First-principles data

With r2SCAN, we obtain for KAgCl3 (space group R-3c) (+1.6% biaxial strain in the (0001) plane) a N(E) within ~0.2 eV of EF of 0.277 states/eV per atom, an energy difference ΔE with respect to the unstrained lattice of 1.890 meV per atom and an average in-plane stress (tensile positive) of 0.805 GPa.
Calculations on BaGa3Pt2Sr (space group Cm, #8) with HSEsol yield a N(E) within ~0.2 eV of EF of 0.359 states/eV per atom.
With HLE17, we obtain for S6V2W (space group C2/m, #12) a N(E) within ~0.2 eV of EF of 0.438 states/eV per atom.
With r2SCAN, we obtain for BiGa2Mg5 (space group I4/mmm, #139) (biaxially strained by -0.8% in the (001) plane) a N(E) within ~0.2 eV of EF of 0.374 states/eV per atom, an energy difference ΔE with respect to the unstrained lattice of 0.671 meV per atom and an average in-plane stress (tensile positive) of -0.669 GPa.
With mBEEF, we obtain for S2SeTeZr2 (space group Cm, #8) (at 1 GPa) a N(E) within ~0.2 eV of EF of 0.077 states/eV per atom.
Experiment gives unstrained Mn3N2 (I4/mmm) an ordered moment of 3.4 μB (for Mn, 11 K, neutron powder diffraction). With PBEsol, we obtain for Mn3N2 (space group I4/mmm, #139) (biaxially strained by -1% in the (001) plane) (remark: not the ground state) a N(E) within ~0.2 eV of EF of 0.707 states/eV per atom, a spin polarization around the Fermi energy of -28.92 %, a largest on-site spin moment of 2.728 μB, a MAE per atom (> 0 for easy axis) of -0.154 meV per atom, a magneto-crystalline anisotropy energy (MAE) per volume (positive values favour an easy axis) of -2.689 MJ/m³ and an orbital part of the moment on the most strongly magnetic element of -0.003 μB.
With PBEsol, we obtain for CoLaSn6 (space group P4/mmm, #123) (at 1 GPa) a N(E) within ~0.2 eV of EF of 0.801 states/eV per atom.
With rMS-RPBEl, we obtain for InNb3Ru4 (space group R-3m, #166) (biaxially strained by +0.75% in the (0001) plane) a N(E) within ~0.2 eV of EF of 1.063 states/eV per atom.
Calculations on Co2FeMnNi4 (space group Pmm2, #25) (biaxially strained by -1.5% in the (001) plane) with PBEsol yield a N(E) within ~0.2 eV of EF of 1.035 states/eV per atom, a spin polarization around the Fermi energy of -6.23 %, a largest on-site spin moment of 2.957 μB, an energy difference ΔE with respect to the unstrained lattice of 4.028 meV per atom and an average in-plane stress (tensile positive) of -4.242 GPa.
With r2SCAN, we obtain for I6MnRb2 (space group Fm-3m, #225) (fixed K2MnI6 cell) a N(E) within ~0.2 eV of EF of 0.383 states/eV per atom, a spin polarization around the Fermi energy of 26.50 % and a largest on-site spin moment of 3.742 μB.
Calculations on BaSb2Zn (space group P4/nmm, #129) (biaxially strained by +0.8% in the (001) plane) with r2SCAN yield a N(E) within ~0.2 eV of EF of 0.127 states/eV per atom, an energy difference ΔE with respect to the unstrained lattice of 1.054 meV per atom and an average in-plane stress (tensile positive) of 0.701 GPa.
Calculations on BiEu2Sb2 (space group Immm, #71) (+1% strain applied along the [010] axis) with BEEF-vdW yield a N(E) within ~0.2 eV of EF of 1.268 states/eV per atom, a spin polarization around the Fermi energy of 72.90 % and a largest on-site spin moment of 6.570 μB.
Calculations on TaTe2 (space group R3m, #160) (at 6 GPa) with optB88-vdW yield a N(E) within ~0.2 eV of EF of 0.873 states/eV per atom and a Fermi-surface average of vF of 2.730 10⁵ m/s.
With WC, we obtain for O6RuSr3 (space group C2/m, #12) (-1% strain applied along the [100] axis) a N(E) within ~0.2 eV of EF of 0.484 states/eV per atom, a spin polarization around the Fermi energy of 93.53 % and a largest on-site spin moment of 1.217 μB.
Calculations on NbSSe (space group P3m1, #156) with rev-vdW-DF2 yield a N(E) within ~0.2 eV of EF of 0.938 states/eV per atom.
Calculations on Ti5W4Al (space group P4/mmm) with optB86b-vdW yield a N(E) within ~0.2 eV of EF of 1.249 states/eV per atom.
Calculations on Zn2Pd6B (space group Fm-3m) with LDA yield a N(E) within ~0.2 eV of EF of 0.465 states/eV per atom.
Calculations on Pt2Se3Te3Ti (space group P3m1, #156) (fixed HfPt2Se3Te3 cell) with r2SCAN+rVV10 yield a N(E) within ~0.2 eV of EF of 0.261 states/eV per atom.
Calculations on B2In2N3P (space group R3m, #160) with rev-vdW-DF2 (remark: doubtful: the average over energy may be far from the value at the Fermi level itself, and can even change the other way) yield a N(E) within ~0.2 eV of EF of 0.237 states/eV per atom.
Calculations on C4SiTa2Ti (space group P3m1, #156) (biaxially strained by -1% in the (10-10) plane) with N12 yield a N(E) within ~0.2 eV of EF of 0.451 states/eV per atom, an energy difference ΔE with respect to the unstrained lattice of 2.254 meV per atom and an average in-plane stress (tensile positive) of -2.935 GPa.
With HSE06, we obtain for BaSr2Hg4 (space group Immm) (-3% biaxial strain in the (001) plane) a N(E) within ~0.2 eV of EF of 0.642 states/eV per atom, an energy difference ΔE with respect to the unstrained lattice of 6.196 meV per atom and an average in-plane stress (tensile positive) of -1.042 GPa.
Calculations on Ca2CoZn2 (space group Immm) (on the lattice of Ca2PdZn2) with LDA yield a N(E) within ~0.2 eV of EF of 0.800 states/eV per atom and a largest on-site spin moment of 0.031 μB.
With PBEsol, we obtain for ordered Sr0.5Ca0.5N2 (space group C2, #5) (at 4 GPa) a N(E) within ~0.2 eV of EF of 0.405 states/eV per atom.
Calculations on Ag5NiSn2 (space group R3m, #160) with r2SCAN yield a N(E) within ~0.2 eV of EF of 0.342 states/eV per atom.
Calculations on A15 IrV3 (sheared by +1.5% between the [110] and [001] axes) with rMGGAC (remark: doubtful: the run may have ended in a false, metastable or unconverged electronic or spin state) yield a N(E) within ~0.2 eV of EF of 0.556 states/eV per atom.
Calculations on Al4Pd2Sc3 (space group P-6, #174) (fixed Sc3Pd2In4 cell) with AM05 yield a N(E) within ~0.2 eV of EF of 0.447 states/eV per atom.
With PBEsol, we obtain for Ge3Pb (space group P-4m2, #115) (biaxially strained by -1% in the (110) plane) a N(E) within ~0.2 eV of EF of 0.115 states/eV per atom, an energy difference ΔE with respect to the unstrained lattice of 1.304 meV per atom and an average in-plane stress (tensile positive) of -0.793 GPa.
Calculations on Al6TaTi (space group C2/m, #12) with revTPSS yield a N(E) within ~0.2 eV of EF of 0.316 states/eV per atom.
Calculations on MgRh4TiZn2 (space group P4/mmm, #123) with LDA yield a N(E) within ~0.2 eV of EF of 0.370 states/eV per atom.
Calculations on AlCd4Hf5 (space group P4/mmm, #123) (biaxially strained by +1% in the (001) plane) with mBEEF yield a N(E) within ~0.2 eV of EF of 0.870 states/eV per atom.
With mBEEF, we obtain for Ni7Ta (space group I4/mmm, #139) a N(E) within ~0.2 eV of EF of 1.097 states/eV per atom.
Calculations on Hf3Ni (space group Cmcm, #63) with HSE06 yield a N(E) within ~0.2 eV of EF of 0.749 states/eV per atom.